Simulation summary

ScY₅N₆ (C2/m), (131) face by r²SCAN+rVV10 => ionization potential 3.4 eV
CdI2-type zirconium diselenide, (0001) face by r²SCAN+D4 => ionization potential 6.0 eV; vs observed: ZrSe2 (P-3m1): ionisation energy 6.12 eV (single crystal, (001) face, photoemission)
LiHgAsO4 (Cmcm), (110) surface by r2SCAN => ionization potential 6.3 eV
ScCuBa₂O₄ (P4/mmm), (101) face by r²SCAN+rVV10 => ionization potential 3.1 eV